Calculated properties

[r2SCAN+U] γ-nickel(II) orthosilicate (remark: in its own antiferromagnetic order): magnetic moment per atom = 0.00 μB per atom
[HSE06+D3] rhombohedral chromium(III) oxide (Cr₂O₃) (R3̄c) (remark: in its own antiferromagnetic order): magnetic moment per atom = 0.00 μB per atom
[HSEsol] bismuthinite (Bi2S3) (Pnma): unit-cell edge length a = 11.320 angstrom, lattice parameter b = 3.948 angstrom, c lattice constant = 11.012 angstrom [measured: a = 11.354, b = 3.991, c = 11.188 Å (diffraction, on the paper's own axes)]
[vdW-DF3-opt2] rock-salt strontium sulphide (Fm3̄m): unit-cell edge length a = 5.993 angstrom [measured: a = 6.02 Å]
[r2SCAN+rVV10] monoclinic Sn₄Ni₃ (C2/m): bulk modulus B_0 = 118 GPa
[DFT (PBEsol)] rock-salt NaCl: bulk modulus B_0 = 26 GPa [measured: bulk modulus 25 GPa (B1 rock salt, 300 K, earlier elasticity measurements)]
[OFR2] Heusler MnFe₂Si: mean atomic volume = 10.6 Å3/atom [measured: volume 10.92 Å³/atom (diffraction)]
[PBE+D3] fluorite-type mercury(II) fluoride: mean atomic volume = 14.7 Å3/atom [measured: volume 14.17 Å³/atom (diffraction)]
[PBE0] beta-HfB₂O₅: bulk modulus B_0 = 241 GPa [measured: bulk modulus 223 GPa (single crystal, synchrotron single-crystal X-ray diffraction in a diamond anvil cell)]
[r2SCAN meta-GGA] α-GeSe (Pnma): E_coh = 3.40 eV/atom [measured: cohesive energy 642 kJ/mol (heats of formation)]
[HSE06 hybrid DFT] tetragonal AgHf (P4/nmm): ΔH_f = -0.11 eV/atom
[r2SCANh] L12 Pt₃Fe: unit-cell edge length a = 3.887 angstrom [measured: a = 3.9 Å (cP4)]
[DFT-LDA] tetragonal trinickel phosphide (Ni₃P) (I4̄): unit-cell edge length a = 8.756 angstrom, c lattice constant = 4.276 angstrom [measured: a = 8.954, c = 4.386 Å (tI32)]
[LAK] tetragonal bismuth copper oxyselenide (BiCuOSe) (P4/nmm): single-crystal elastic constant C33 = 89.9 GPa, single-crystal elastic constant C44 = 13.2 GPa, single-crystal elastic constant C66 = 36.9 GPa
[r2SCAN0] MnV2O4 (Fd-3m): spin moment of manganese = 4.08 μ_B, spin moment of vanadium = 1.58 μ_B [measured: ordered moment 4.2 μB (for Mn, roughly, at 5 K, by neutron diffraction, on a powder), ordered moment 1.3 μB (for V, roughly, at 5 K, by neutron diffraction, on a powder)]
[vdW-DF2] tetragonal CZTSe (Cu₂ZnSnSe₄) (I4̄2m) (remark: the same as without the splitting, since it is a metal in vdW-DF2): ω_max(Γ) with LO-TO splitting = 191 cm^-1
[AM05] pyrite-type NiSe2 (Pa-3): spin moment of nickel = 0.00 μ_B
[vdW-DF2] B2 RhAl (Pm-3m): unit-cell edge length a = 3.058 angstrom [measured: a = 2.986 Å (CsCl type)]
[r2SCAN+D4] orthorhombic ytterbium(II) chloride (YbCl₂) (Pbca): calculated bandgap = 1.39 eV
[r2SCAN+D4] tetragonal FeBaSi₄O₁₀ (P4/ncc) (remark: in its own antiferromagnetic order): magnetic moment per atom = 0.00 μB per atom
[r2SCAN meta-GGA] rock-salt europium(II) sulfide (Fm3̄m): mean atomic volume = 25.2 Å3/atom [measured: volume 26.58 Å³/atom (diffraction)]
[LC-ωPBE] hexagonal perovskite Nb₄Ba₅O₁₅, using the r²SCAN-relaxed structure: calculated bandgap = 9.50 eV [measured: band gap 3.85 eV (layered perovskite)]
[r2SCAN+D4] orthorhombic Au₂V (Cmcm): ΔH_f = -0.17 eV/atom
[PBE+D3] A-type cerium sesquioxide: ΔH_f = -3.31 eV/atom [measured: formation enthalpy -1796.2 kJ/mol (298 K)]
[r2SCAN0] orthorhombic barium magnesium fluoride (BaMgF₄) (Cmc2₁) (remark: of the electrons alone, at long wavelengths): refr. index = 1.46, optical birefringence = 0.0256 [measured: refractive index 1.4436 (single crystal, least principal value)]
[OFR2] gamma-germanium(IV) nitride: orientation-averaged shear modulus G = 168 GPa, E (polycrystalline average) = 407 GPa, orientation-averaged Poisson's ratio = 0.210, single-crystal elastic constant C11 = 380 GPa, single-crystal elastic constant C12 = 161 GPa, single-crystal elastic constant C13 = 161 GPa [measured: shear modulus 141 GPa (γ, spinel, nanoindentation)]
[LAK] bcc iron (Im3̄m): mean atomic volume = 12.7 Å3/atom [measured: volume 11.76 Å³/atom (298 K, diffraction)]
[B3LYP] monoclinic indium(III) chloride (InCl₃) (C2/m) (remark: it relaxed far from the starting structure): ΔH_f = -1.23 eV/atom [measured: formation enthalpy -128.4 kcal/mol (298 K)]
[an optimally tuned hybrid with spin-orbit coupling] monoclinic CdNa₂Ge₂S₆ (Cc), using the r²SCAN-relaxed structure: calculated E_g (direct) = 4.25 eV
[DD-RSH-CAM with spin-orbit coupling] pyrite-type RuS2 (Pa-3), on the r2SCAN structure: calculated E_g (direct) = 1.91 eV [measured: smallest direct gap 1.85 eV]
[HISS] chalcopyrite silver indium diselenide (I4̄2d), structure from r2SCAN with the rVV10 vdW correction: calculated bandgap = 1.31 eV [measured: band gap 1.24 eV (chalcopyrite, 300 K)]
[BLYP] perovskite rubidium manganese trifluoride (Pm3̄m): static relative permittivity = 10.9 [measured: static permittivity 9.02 (300 K, from infrared reflection analysis, infrared reflectivity)]